According to DFT-PBEsol, ordered Mg0.25Cd0.75Te [Cm, monoclinic] (Cm configuration, 46% heteroatomic pairs) has a ΔHf of -0.48 eV per atom. According to DFT-PBEsol, a sheet of ordered BiSbSe0.5Te2.5 has an a-axis lattice constant of 4.247 Å, a cell parameter along the b axis of 7.358 Å, an average nearest-neighbour interatomic distance of 3.010 Å and a thickness excluding van der Waals radii of 7.425 Å. According to rev-vdW-DF2, Mg3GeO4 [Cm, monoclinic] (at 3 gigapascals) has an average volume per atom of 10.5 Å3/atom. According to DFT-PBEsol, Ga2AlP3 [P3m1] has an electron band mass of 0.36 m0. At the DFT-PBE level, SnGeSb2Te5 [P1, triclinic] (P1 configuration, 56% heteroatomic pairs) (remark: doubtful: it includes the strain energy of another functional's geometry) shows a ΔHf of -0.10 eV per atom. According to DFT (LDA), SiO2 [I-4, tetragonal] (remark: doubtful) has an electron band mass of 2.03 m0. As measured, SiO2 (amorphous) has an electron mass of 0.5 m_e (film, tunnelling effective mass, thermally grown thin oxide, Fowler-Nordheim tunnelling). At the DFT-PBE level, TaYO4 [P-4m2, tetragonal] (remark: doubtful: it includes the strain energy of another functional's geometry) shows a ΔHf of -3.04 eV per atom. Experimentally, TaYO4 (M' monoclinic, P2/c) has a formation enthalpy of -2067 kJ/mol, or -3.571 eV/atom (powder, 298 K, oxide melt solution calorimetry with literature oxide enthalpies). According to DFT-PBEsol, NiCo2VSi2 [P2_1/m, monoclinic] has an a-axis lattice constant of 5.530 Å, a cell parameter along the b axis of 3.544 Å, a length of lattice vector c of 6.873 Å, a density of 6.995 g/cm3, an average nearest-neighbour interatomic distance of 2.288 Å and a conventional-cell β of 90.20 deg. At the DFT (r2SCAN) level, a sheet of SnSSe (uniaxial ε = +1.2% along the shortest lattice translation) shows an electron band mass of 0.35 m0. According to DFT-PBEsol, hexagonal Na3Sb [P63/mmc] (-0.8% biaxial strain in the (0001) plane) has an a-axis lattice constant of 5.273 Å, a length of lattice vector c of 9.470 Å, a density of 2.778 g/cm3, an average nearest-neighbour interatomic distance of 3.098 Å, a shortest center-to-vertex distance in the Sb coordination polyhedron of 3.044 Å and a longest Sb bond length in the first coordination shell of 3.432 Å. In the lab, unstrained Na3Sb (hexagonal, P63/mmc) shows a density of 2.67 g/cm³ (calculated density). In the lab, unstrained Na3Sb (α, hexagonal, P63/mmc) shows a = 5.36, c = 9.5 Å. According to EAM (force field), L12 Pd3Fe (remark: without LO-TO splitting) has a maximum zone-center phonon frequency (no LO-TO splitting) of 227 cm^-1. According to DFT-PBE, ZnCdMg4O6 [P-3m1, trigonal] ([11-20] axis strained uniaxially by +2%) has a computed Eg^dir of 2.220 eV. At the AM05 level, GaAlN2 [P3m1] (+2% uniaxial strain along [1-100]) shows an electron band mass of 0.23 m0. According to PET-OMat-S (machine-learned potential), Pt2SiO4 [Fd-3m, cubic] (remark: without LO-TO splitting) has a maximum zone-center phonon frequency (no LO-TO splitting) of 739 cm^-1. At the RPBE level, TaK2Cl6 [Fm-3m, cubic] shows an average DOS within approximately ±0.2 eV of the Fermi level of 0.817 states/eV per atom. According to DFT-PBE, TaGeSi [I4mm] has a ΔHf of -0.27 eV per atom.